Simulation summary

When β-Si3N4 (+0.8% uniaxial strain along [0001]) is calculated with HSE06@PBE, the calculated lowest direct band-gap energy E_dir is 5.845 eV. In the lab, unstrained Si3N4 (c (cubic), Fd-3m) shows a band gap of 4.8 eV.
We ran PET-OMat-S (machine-learned potential) on monoclinic WGeSi (Cm) and found that its Hill-averaged shear modulus GH is 136.4 GPa and its Young's modulus E in the Hill approximation is 328.8 GPa.
When NaLiIr2O4 (P2/m) (+2.4% biaxial strain in the (010) plane) is calculated with HSE06@PBE, the calculated band gap is 2.75 eV.
When cubic Tl2InScF6 (Fm-3m) (on the lattice of Tl2InGaF6) is calculated with DFT (PBE), the calculated lowest direct band-gap energy E_dir is 2.099 eV.
We ran DFT (PBE) on InAl3N4 (P3m1) (at 8 GPa) and found that its average electronic part of the relative permittivity is 5.188.
We ran DFT (PBEsol) on stishovite (SiO2) (P42/mnm) (remark: doubtful: it includes the strain energy of another functional's geometry) and found that its ΔEf is -2.80 eV atom⁻¹. When it is measured, the formation enthalpy is -874.4 kJ/mol (stishovite, 298 K).
When cubic BaSrTiNbO6 (F-43m) is calculated with DFT (PBEsol), the ΔEf is -3.15 eV atom⁻¹.
We ran PBE+D3(BJ) on hexagonal SbB2As3 (P-6m2) (-1% biaxial strain in the (0001) plane) and found that its volume per atom is 20.3 Å³/atom.
When ZrVN2 (P4/mmm) is calculated with SevenNet-0 (machine-learned potential), the C44 is 44.24 GPa, the isotropic Poisson ratio (VRH) is 0.392, the vL (polycrystal) is 7.851 km/s, the S-wave velocity of the polycrystalline material is 3.307 km/s and the θD from elastic constants is 503.5 K.
We ran DFT-LDA on orthorhombic Ge2NCl (Pmn21) and found that its volume per atom is 16.4 Å³/atom.
We ran DFT (PBE) on monoclinic Sn3GeSi2N8 (Pm) (-0.75% uniaxial strain along [010]) and found that its longest N bond length in the first coordination shell is 2.086 Å and its ⟨ε⊥⟩ is 0.131 %.
We ran SevenNet-l3i5 (machine-learned potential) on trigonal Na2MnN2 (P-3m1) and found that its K0 is 59 GPa.
We ran DFT (PBE) on CdZn3O4 (Amm2) (-1% biaxial strain in the (001) plane) and found that its strain energy per atom is 0.671 meV/atom and its mean in-plane stress (negative in compression) is -0.849 GPa.
We ran DFT (PBE) on B4 ZnO (+2% uniaxial strain along [0001], other dimensions held) (remark: doubtful) and found that its average electronic part of the relative permittivity is 5.787. In the lab, unstrained ZnO (wurtzite, P63mc) shows an electronic permittivity of 3.75.
When rhombohedral Al4HfZrC5 (R3m) (-1% biaxial strain in the (0001) plane) is calculated with PET-MAD-S 1.6 (machine-learned potential), the volume per atom is 11.7 Å³/atom.
When pyrite-type PtSb2 is calculated with PET-OMAD-S (machine-learned potential), the vL (polycrystal) is 4.029 km/s, the S-wave velocity of the polycrystalline material is 2.179 km/s and the θD from elastic constants is 256.5 K. When PtSb2 (Pa-3) is measured, the Debye temperature is 325 K (single crystal, 300 K, calorimetric, approximate, heat capacity).
We ran DFT (r2SCAN) on orthorhombic Ta3TiC4 (Cmmm) and found that its volume per atom is 10.9 Å³/atom.
We ran SevenNet-0 (machine-learned potential) on tetragonal BaAl2SnO6 (I-42m) (remark: without LO-TO splitting) and found that its ω_max(Γ) is 662 cm^-1.
When rhombohedral ordered Sn0.5Si2.5N4 (R-3m) is calculated with WC (remark: doubtful: it includes the strain energy of another functional's geometry), the ΔEf is -0.80 eV atom⁻¹.
We ran MACE-MPA-0 (machine-learned potential) on tetragonal CoAl3 (P4/mmm) and found that its lowest zone-center optical phonon frequency (negative if imaginary) is 104.1 cm^-1.
We ran DFT (PBE) on tetragonal Y2NiIn8 (P4/mmm) and found that its largest on-site spin moment is 0.000 μ_B.
We ran DFT (r2SCAN) on tetragonal ThNi2Ge2 (I4/mmm) and found that its volume per atom is 16.8 Å³/atom.
We ran rev-vdW-DF2 on trigonal Ag2PbBiI (P3m1) and found that its K0 is 32 GPa.
We ran MEAM (force field) on wurtzite AlN (+1% uniaxial strain along [0001]) and found that its strain energy per atom is 0.788 meV/atom and its uniaxial normal stress (compression negative) is 2.458 GPa.
We ran DFT-LDA on Ag3Cu2NiSn2 (Pmm2) (-2.25% biaxial strain in the (001) plane, other dimensions held) and found that its density of states N(E) averaged over approximately EF ± 0.2 eV is 0.328 states/eV per atom, its strain energy per atom is 15.30 meV/atom and its mean in-plane stress (negative in compression) is -7.519 GPa.
We ran MACE-MPA-0 (machine-learned potential) on tetragonal CuMnSb (I-4m2) (-2% biaxial strain in the (001) plane) and found that its volume per atom is 18.7 Å³/atom.
When trigonal ordered InP0.75Sb0.25 (P3m1) (on the lattice of In4As3Sb) is calculated with PET-OMat-S (machine-learned potential), the K0 is 32 GPa.
When wurtzite AgI is calculated with GFN1-xTB (tight binding), the volume per atom is 36.0 Å³/atom. Experiment gives it a volume of 34.03 Å³/atom (diffraction).
We ran DFT (PBEsol) on InAlO3 (R32) (+1% biaxial strain in the (10-10) plane) and found that its volume per atom is 10.7 Å³/atom.
When rhombohedral InPO3 (R3m) is calculated with rev-vdW-DF2, the lowest zone-center optical phonon frequency (negative if imaginary) is 64.46 cm^-1.
We ran DFT (PBE) on Ga2AlSb3 (P63mc) (remark: doubtful: the gap is so narrow that the bands may be crossed or inverted) and found that its calculated lowest direct band-gap energy E_dir is 0.024 eV.
When ZrNiAl-type YPdAl (-1% biaxial strain in the (11-20) plane) is calculated with DFT (PBE), the calculated band gap is 0.00 eV.